TiIn₃N₄ (No. 221) by DFT (PBE) → ρ 7.545 g/cm^3, mean nearest-neighbour distance 2.311 Å, unit-cell edge length a 4.621 Å, ⟨dNN⟩ (In site, 6-fold coordination) 2.311 Å
MgAl (P4/mmm) by DFT (PBEsol) → ρ 2.254 g/cm^3, mean nearest-neighbour distance 2.975 Å
CHfSiO₆ (No. 1) by DFT (PBEsol) → ρ 4.900 g/cm^3, mean nearest-neighbour distance 1.523 Å, unit-cell edge length a 4.321 Å, lattice parameter b 5.047 Å, lattice parameter c 5.274 Å, ⟨dNN⟩ (C site, 4-fold coordination) 1.397 Å
HgZn4Se3Te2 (R3m) by DFT (PBEsol) → ρ 6.155 g/cm^3, mean nearest-neighbour distance 2.511 Å, unit-cell edge length a 4.161 Å, lattice parameter c 51.50 Å, ⟨dNN⟩ (Hg site, 4-fold coordination) 2.749 Å
GdNi₂B₂C (No. 139) by DFT (PBE) → ρ 7.725 g/cm^3, mean nearest-neighbour distance 1.868 Å, unit-cell edge length a 3.593 Å, lattice parameter c 10.27 Å, ⟨dNN⟩ (Gd site, 4-fold coordination) 2.541 Å; vs experiment: a = 3.575, c = 10.354 Å (diffraction)
Ir₂GeSi₂ (No. 139) by DFT (PBEsol) → ρ 10.78 g/cm^3, mean nearest-neighbour distance 2.499 Å, unit-cell edge length a 4.076 Å, lattice parameter c 9.515 Å, ⟨dNN⟩ (Ir site, 4-fold coordination) 2.375 Å
Ru₃Co (No. 166) by DFT (PBEsol) → ρ 11.82 g/cm^3, mean nearest-neighbour distance 2.580 Å, unit-cell edge length a 2.634 Å, lattice parameter c 25.40 Å, ⟨dNN⟩ (Co site, 12-fold coordination) 2.598 Å
Sc₂YN₃ (No. 12) by DFT (PBE) → ρ 4.848 g/cm^3, mean nearest-neighbour distance 2.295 Å, unit-cell edge length a 17.10 Å, lattice parameter b 3.292 Å, lattice parameter c 5.702 Å, conventional-cell β 109.5 deg
Zn2HfGeO6 (R3) by DFT (PBE) → ρ 7.304 g/cm^3, mean nearest-neighbour distance 1.958 Å, unit-cell edge length a 5.198 Å, lattice parameter c 13.93 Å, ⟨dNN⟩ (Hf site, 6-fold coordination) 2.094 Å
CsCl-type CuZr, uniaxial strain ε = +0.8% along [110] by DFT (PBEsol) → ρ 7.675 g/cm^3, mean nearest-neighbour distance 2.786 Å, minimum first-shell distance around Zr 2.786 Å, longest Zr bond length in the first coordination shell 2.797 Å; vs experiment: unstrained CuZr (amorphous, metallic glass): density 7.33 g/cm³
double perovskite Ba₂ScNbO₆ (No. 225) by DFT (PBE) → ρ 5.889 g/cm^3, mean nearest-neighbour distance 2.212 Å, unit-cell edge length a 8.308 Å, ⟨dNN⟩ (Sc site, 6-fold coordination) 2.140 Å; vs experiment: a = 8.234 Å (X-ray powder diffraction)
GaSb (No. 166) by DFT (PBEsol) → ρ 5.518 g/cm^3, mean nearest-neighbour distance 2.559 Å, unit-cell edge length a 4.330 Å, lattice parameter c 21.29 Å, ⟨dNN⟩ (Sb site, 4-fold coordination) 2.701 Å; vs experiment: GaSb (sphalerite, F-43m): density 5.65 g/cm³ (X-ray density)